{"compound": "ScZnRbBr₆", "space_group": "P312", "method": "DFT-r2SCAN", "V/N [A^3/atom]": 34.7}
{"compound": "Na₂KN₉", "space_group": "C2/m", "method": "rev-vdW-DF2", "remark": "doubtful: it includes the strain energy of another functional's geometry", "energy relative to the composition-weighted average of KN₃ and NaN₃ in their R3̄m forms [meV per atom]": 3.579}
{"compound": "full-Heusler GaMnCo₂", "method": "PBEsol+DMFT", "max. long-lived d moment (PM state) [Bohr magnetons]": 3.296, "largest instantaneous d-shell moment m_inst [Bohr magnetons]": 3.507}
{"compound": "CrPbF₆", "space_group": "R3̄", "method": "DFT-r2SCAN", "remark": "doubtful: the cell isn't fully relaxed; without LO-TO splitting", "highest phonon wavenumber at q = 0 (without LO–TO splitting) [1/cm]": 581}
{"compound": "Pd₂Ti", "space_group": "I4/mmm", "system": "-2% uniaxial strain along [001]", "method": "MEAM (force field)", "remark": "without LO-TO splitting", "highest phonon wavenumber at q = 0 (without LO–TO splitting) [1/cm]": 283}
{"compound": "Ag₂LaSrSb₂", "space_group": "P3̄m1", "method": "SevenNet-l3i5 (machine-learned potential)", "formation enthalpy [eV per atom]": -0.79}
{"compound": "PtWTaTi", "space_group": "P4mm", "method": "MACE-MPA-0 (machine-learned potential)", "K_0 [GPa]": 216}
{"compound": "Ba₃Te", "space_group": "C2/m", "method": "DFT-HSE06", "V/N [A^3/atom]": 59.1}
{"compound": "Cu₂Ni₃Ba", "space_group": "P6/mmm", "method": "DFT-r2SCAN", "V/N [A^3/atom]": 15.3}
{"compound": "Ti2Se", "space_group": "P63/mmc", "system": "-1.2% biaxial strain in the (0001) plane", "method": "SevenNet-l3i5 (machine-learned potential)", "V/N [A^3/atom]": 17.3, "experiment": "unstrained Ti2Se (Pnnm): volume = 16.46 Å³/atom (diffraction)"}
{"compound": "Pb₄SeS₂Te", "space_group": "C2/m", "method": "vdW-DF3-opt2", "V/N [A^3/atom]": 29.0}
{"compound": "VSrO₂", "space_group": "C2/m", "method": "DFT-HSE06", "formation enthalpy [eV per atom]": -2.53}
{"compound": "PtNb", "space_group": "P4/mmm", "method": "PET-OMat-S (machine-learned potential)", "V/N [A^3/atom]": 16.5}
{"compound": "Pt₃RhCa₂", "space_group": "R3̄m", "method": "optB88-vdW", "calculated energy band gap [eV]": 0.00}
{"compound": "GaNiRhSc", "space_group": "F4̄3m", "method": "BLYP", "V/N [A^3/atom]": 15.3}
{"compound": "AgZrBa", "space_group": "P4/nmm", "method": "DFT-PBEsol", "N(E) within ~0.2 eV of E_F [states/eV per atom]": 1.423, "elastic tensor component C11 [GPa]": 46.44, "elastic tensor component C12 [GPa]": 22.26, "elastic tensor component C13 [GPa]": 25.49, "elastic tensor component C33 [GPa]": 28.30, "elastic tensor component C44 [GPa]": 12.33}
{"compound": "MoHf₂CN₂", "space_group": "Imm2", "method": "DFT-HSE06", "remark": "doubtful: it includes the strain energy of another functional's geometry", "formation enthalpy [eV per atom]": -1.10}
{"compound": "Ru₂MnTi", "space_group": "P4/mmm", "method": "DFT-HSE06", "N(E) within ~0.2 eV of E_F [states/eV per atom]": 0.366, "spin polarization ratio near the Fermi energy [%]": 47.40, "max. atomic spin moment m_s [Bohr magnetons]": 3.986}
{"compound": "RbCsH₂I₄", "space_group": "I422", "method": "DFT-PBEsol", "remark": "doubtful", "m_e* [m₀]": 0.74}
{"compound": "Mg2SSe", "space_group": "R-3m", "method": "DFT-r2SCAN", "V/N [A^3/atom]": 18.9}
{"compound": "B₅N₃As₂", "space_group": "Amm2", "method": "PET-OMAD-S (machine-learned potential)", "V/N [A^3/atom]": 11.1}
{"compound": "BiSnAg₄", "space_group": "F4̄3m", "method": "DFT-PBEsol", "N(E) within ~0.2 eV of E_F [states/eV per atom]": 0.362}
{"compound": "HgZn4S2Se3", "space_group": "R3m", "method": "MACE-MPA-0 (machine-learned potential)", "VRH shear modulus G [GPa]": 23.67, "VRH Young's modulus [GPa]": 62.32, "elastic tensor component C11 [GPa]": 93.88, "elastic tensor component C12 [GPa]": 39.43, "elastic tensor component C13 [GPa]": 33.15, "elastic tensor component C33 [GPa]": 110.2}
{"compound": "CaCu2SiP", "space_group": "I4mm", "method": "PET-OMat-S (machine-learned potential)", "VRH shear modulus G [GPa]": 57.11, "VRH Young's modulus [GPa]": 142.0, "elastic tensor component C11 [GPa]": 163.6, "elastic tensor component C12 [GPa]": 36.72, "elastic tensor component C13 [GPa]": 62.92, "elastic tensor component C33 [GPa]": 181.7}